First-principles data

SnCdZr₄C₂ (P6̄m2, hexagonal), Pb_Sn defect, 1 of 4 replaced by DFT (LDA) -> length of lattice vector a 3.310 Å, c-axis length 14.71 Å, avg. dopant–NN distance (12 neighbors) 3.199 Å, volumetric strain based on volume per atom 0.392 %
PtSnSSe₃ (P3m1, trigonal), Va_Sn⁰ defect, 24-atom supercell by PBE+D3(BJ) -> mean outward relaxation of the nearest neighbours around the defect -0.006 Å, displacement d_max of the most displaced host atom 0.143 Å
aluminium chloride (AlCl₃) (C2/m, monoclinic), sheet, 2-layer-thick film by r²SCAN+D3(BJ) (remark: doubtful) -> average electron effective mass 1.13 m0
2H β-gallium selenide, sheet, 1-layer slab by PBE+D3(BJ) -> electron affinity χ 3.79 eV [experiment: GaSe (phase not stated): electron affinity = 3.35 eV]
MoSeTe (P3̄m1, trigonal), sheet, 1-layer slab by HSE06@PBE (remark: doubtful) -> IP 4.89 eV
ordered Hf₀.₅Zr₀.₅S₁.₅Se₀.₅ (Pm, monoclinic), sheet, 2-layer-thick film by PBE0@PBE -> computed lowest direct bandgap 2.346 eV
FeBi₂ScO₆ (R3, rhombohedral), Ti_Bi defect (site 2 of 2), 1 of 6 replaced by DFT-PBEsol -> length of lattice vector a 5.561 Å, c-axis length 14.07 Å, avg. dopant–NN distance (6 neighbors) 2.013 Å, volumetric strain based on volume per atom -2.887 %
SnHfSe₃Te (P3m1, trigonal) by DFT (r2SCAN) (remark: doubtful: it includes the strain energy of another functional's geometry) -> ΔE_f -0.83 eV/atom
alpha-germanium by BLYP -> computed E_gap 0.00 eV
ordered CdAs₀.₅P₁.₅ (C2, monoclinic), Pᵢ⁰ defect, 24-atom supercell, referenced to the pure elements by PET-MAD-S 1.6 (machine-learned potential) -> formation enthalpy 1.33 eV
ordered Ga₀.₅Al₀.₅N (R3m, rhombohedral), Zn_Ga defect, 1 of 7 replaced by PBEsol+D3(BJ) (remark: doubtful) -> total magnetization of the cell 0.000 μ_B, largest single-site spin moment (m_max) 0.000 μ_B
PdPt₅Si₃ (C2, monoclinic) by DFT-PBE -> N(E) within ~0.2 eV of E_F 0.284 states/eV per atom, Voigt–Reuss–Hill shear modulus 65.57 GPa, modulus of elasticity (Hill average) 177.2 GPa
silver chloride (AgCl), (001) film, around 11 angstroms thick, outermost silver swapped out for lithium by revPBE -> IP 5.39 eV
PbSbAsO₆ (P312, trigonal) by DFT-PBE -> Debye temperature Θ_D from the average sound velocity 367.5 K
strontium diazenide (SrN₂) (I4/mmm, tetragonal) by PET-OMAD-S (machine-learned potential) -> cell volume per atom 14.7 Å^3/atom
(112̄0) ordered Hg₀.₅Zn₀.₅Se surface (P3m1, trigonal), 6.2 Å thin film by DFT-PBEsol -> electron affinity χ 4.22 eV
(110) zinc-blende aluminum phosphide surface (F4̄3m, cubic), 15.5 Å thin film by DFT (r2SCAN) -> IP 6.01 eV
CaLiSb (P4/nmm, tetragonal), Bi_Sb defect, at a (001) biaxial strain of +1% (ordered structure's axes), site fraction 1/8 by DFT-PBEsol -> substitution energy E_sub 0.35 eV
Al₃As₂P (I4̄m2, tetragonal) by DFT-PBEsol -> cell volume per atom 22.1 Å^3/atom
Si2CN4 (Aea2), (100) surface, 13.8 Å film by HSE06@PBE -> IP 7.47 eV
CsCl-type cesium hydride (Pm3̄m, cubic), Va_Cs⁰ defect, 32-atom supercell by PBE+D3(BJ) -> computed largest energy gap near the Fermi level 2.562 eV, computed E_LUMO − E_HOMO 0.000 eV [experiment: CsH (Fm-3m): band gap = 4.4 eV (at zero pressure)]
nickel gallium sulfide (NiGa₂S₄) (C2/m, monoclinic) by DFT (LDA) -> largest single-site spin moment (m_max) 0.821 μ_B
InP, (110) film, about 10 Å thick, with Ga for the outermost In by DFT-PBE -> mean NN distance 2.602 Å, height difference Δz between the highest and lowest atoms 7.630 Å, minimum distance d_min from a substitution site to any atom in the rest of the slab 2.488 Å
ordered Cd₀.₅Zn₀.₅Te, (11-20) film, slab thickness ca. 9 Å, Miller indices {110} in the underlying cubic lattice, Se substitution at the outermost Te positions by HSE06@PBE -> electron affinity χ 3.63 eV
(001) ordered W₀.₆Mo₀.₄Si₂ surface (C2/m, monoclinic), 14.8 Å thin film by LDA (VWN) (remark: doubtful: it includes the strain energy of another functional's geometry) -> γ_surf 2.50 J m-2
ordered PtGe₀.₅Si₀.₅ (Pmn2₁, orthorhombic) by DFT-PBE -> N(E) within ~0.2 eV of E_F 0.233 states/eV per atom
ZnRbBr₃ (P6₃/mmc, hexagonal) by DFT-PBE -> ΔE_f -1.30 eV/atom
SrCu2Ge2 (I4/mmm), (100) surface, 8.4 Å film by PBE+D3(BJ) (remark: doubtful: it includes the strain energy of another functional's geometry) -> γ_surf 1.36 J m-2
Al₅GaAs₅P (Pmm2, orthorhombic) by DFT-PBE -> density 3.655 g/cm^3, mean NN distance 2.450 Å, length of lattice vector a 4.031 Å, unit cell dimension b 12.09 Å, c-axis length 5.687 Å, avg. distance from As to its 4 NNs 2.478 Å
(100) InNi₂La₂ surface (P4/mbm, tetragonal), 3.8 Å thin film by vdW-DF (remark: doubtful: it includes the strain energy of another functional's geometry) -> γ_surf 1.10 J m-2
NiAl (Pmmn), (001) surface, 5.1 Å film by DFT-PBE -> mean NN distance 2.422 Å, film thickness t from the outermost nuclear positions 3.312 Å, min. internuclear distance 2.422 Å
zinc-blende gallium arsenide, Va_Ga⁰ defect, 54-atom supercell by DFT-PBEsol -> computed largest energy gap near the Fermi level 0.320 eV, computed E_LUMO − E_HOMO 0.000 eV [experiment: undoped GaAs (zincblende, F-43m): band gap = 1.42 eV (300 K, spectroscopic ellipsometry)]